DFT results

GaYBa₂Te₅ (Cmc2₁, no. 36)
functional: r²SCANh
V/N: 36 Å³/atom
observed: volume = 34.73 Å³/atom (153 K, diffraction)

EuCdGeS4 (Ama2)
functional: BLYP
V/N: 26 Å³/atom